DFT results

Mn₆Sn₂CN in No. 12 was studied in DFT (r2SCAN), where its density of states within about 0.4 eV of the Fermi level equals 0.558 states/eV per atom, its spin polarisation near the Fermi level equals -13.07 % and its largest spin moment on one atom equals 3.320 μB.

LaTaN₂O in No. 26 was studied in HISS, where its calculated smallest direct gap equals 3.034 eV and its hole mass (harmonic mean over directions) equals 1.286 m_e. Experimentally, LaTaN2O (alloy, Imma) has a band gap of 2.0 eV (optical measurement).

Sb substituting for Si in Ba5Ga5Si in P-6m2 (1 in 4) was studied in DFT (r2SCAN) (remark: doubtful), where its density of states within about 0.4 eV of the Fermi level equals 0.301 states/eV per atom.

Within DFT (r2SCAN), HfAuCuZn (110) in No. 216 (8.9 Å thin film) is found to have a work function of 4.38 eV.

Within DFT-PBEsol, Co₂Pt₂Ni₃ in No. 160 is found to have a density of states within about 0.4 eV of the Fermi level of 1.199 states/eV per atom, a spin polarisation near the Fermi level of -62.26 % and a largest spin moment on one atom of 1.847 μB.

Mo₂ReSSe₅ in No. 8 was studied in rVV10, where its density of states within about 0.2 eV of the Fermi level equals 0.536 states/eV per atom.

Within DFT-PBEsol, the (100) surface of MnCo4Ni8 in C2/m (11.7 Å film) is found to have a magnetic moment of 1.19 μB/atom.

Ti₂Se (110) in No. 12 (9.8 Å thin film) was studied in hybrid DFT (HSE06), where its work function equals 3.43 eV.